First-principles data

wurtzite magnesium monoxide, +2.4% uniaxial strain along [0001] | DFT (r2SCAN) | energy relative to the unstrained cell 1.538 meV/atom | uniaxial stress, positive in tension 1.967 GPa
KTiOTe [Pmm2, #25], on the lattice of KTiOSe | LAK | magnetic moment 0.25 μB/atom
Re3C [Cmcm, #63], at 6 GPa | LDA (VWN) | density of states within about 0.2 eV of the Fermi level 0.293 states/eV per atom
cuprite (red copper oxide), +0.75% biaxial strain in the (001) plane | DFT (PBEsol) | volume 12.7 Å³/atom [experiment: unstrained Cu2O (Pn-3m): volume = 12.97 Å³/atom (diffraction)]
ordered GaP0.8As0.2 [Imm2, #44] | HSE06@PBE | calculated band gap 2.08 eV [experiment: GaP0.8As0.2 (alloy, F-43m): band gap = 2.06 eV (polycrystal, indirect, photovoltaic and luminescence)]
ordered Ge0.25Si0.75 [P3m1, #156], +1% biaxial strain in the (10-10) plane | DFT-LDA (remark: without LO-TO splitting) | highest zone-center phonon 495 cm-1 [experiment: Ge0.25Si0.75 (diamond-type random alloy, Fd-3m): highest zone-centre phonon = 502 cm⁻¹ (film, 300 K, Raman scattering)]
MoSi2-type Hf2Cu, +0.8% biaxial strain in the (001) plane | DFT (PBEsol) (remark: without LO-TO splitting) | highest zone-center phonon 162 cm-1
AuBiPI [R3m, #160] | PET-OMat-S (machine-learned potential) (remark: doubtful: it relaxed to a cell whose proportions differ from the given one's by over 8%) | shear modulus (Hill average) 9.42 GPa | Young's modulus (Hill average) 24.36 GPa | elastic constant C11 52.73 GPa | elastic constant C12 36.11 GPa | elastic constant C13 5.66 GPa | elastic constant C33 17.73 GPa
ZnIn2Te4 [I-4] | DFT (PBEsol) | density 5.832 g/cm³ | mean distance to the nearest neighbour 2.696 Å | lattice constant a 6.104 Å | lattice constant c 12.31 Å | mean distance from the Zn site to its 4 nearest neighbours 2.650 Å [experiment: density = 5.83 g/cm³ (defect chalcopyrite), a = 6.122, c = 12.24 Å (defect chalcopyrite, 298 K)]
ordered In0.75Ga0.25P0.75As0.25 [R3m, #160], +2% biaxial strain in the (0001) plane, other dimensions held | GFN1-xTB (tight binding) | energy relative to the unstrained cell 8.937 meV/atom | mean in-plane stress, positive in tension 2.667 GPa
Fe3ZnMn4O12 [R-3] | PBE+U | lattice constant a 10.65 Å | lattice constant c 6.405 Å
Hf2ZrSnO8 [Cmmm, #65], at 3 GPa | DFT (PBE) | longest distance from Zr to its first shell of neighbours 2.112 Å | change in volume -1.480 %
HfGe3O8 [Immm, #71] | hybrid DFT (HSE06) | calculated smallest direct gap 3.098 eV
Ni2ZnPb [Fm-3m, #225] | DFT (PBEsol) | volume 14.2 Å³/atom
β-Cu2HgI4 [I-42m], +1.2% uniaxial strain along [110] | DFT (PBE) | calculated band gap 0.58 eV [experiment: Cu2HgI4 (I-42m): band gap = 1.96 eV (film, optical measurement)]
AlH3 (aluminum trihydride) [Pnnm, #58], -1% uniaxial strain along [100] | DFT (PBEsol) | static dielectric constant 9.8
ordered Hg0.5Zn0.5S0.5Te0.5 [P3m1, #156] | DFT (r2SCAN) | volume 27.1 Å³/atom
Pd2CoNi [P3m1] | AM05 | magnetic moment 0.79 μB/atom
Cs2SnBrI5 [I4mm] | PET-MAD-S 1.6 (machine-learned potential) (remark: without LO-TO splitting) | highest zone-center phonon 183 cm-1
HfGeZr2O8 [P1, #1], -0.75% uniaxial strain along [100] | DFT (PBE) | longest distance from Ge to its first shell of neighbours 1.945 Å | mean transverse strain 0.197 %
hexagonal GeSb4Te7 [P-3m1] | rev-vdW-DF2 | lowest optical phonon at the zone centre (negative if imaginary) 15.46 cm⁻¹
Pt3PdGe2Si2 [Pm, #6], +3% biaxial strain in the (001) plane, other dimensions held | SevenNet-0 (machine-learned potential) | energy relative to the unstrained cell 21.88 meV/atom | mean in-plane stress, positive in tension 6.827 GPa
Mo3ReS4Te4 [Pm], +0.8% biaxial strain in the (001) plane | rev-vdW-DF2 | density of states within about 0.4 eV of the Fermi level 0.372 states/eV per atom | energy relative to the unstrained cell 1.557 meV/atom | mean in-plane stress, positive in tension 1.506 GPa
RuCoNi2Si8 [P4mm, #99], -1.5% biaxial strain in the (100) plane | PET-OMat-S (machine-learned potential) | volume 13.5 Å³/atom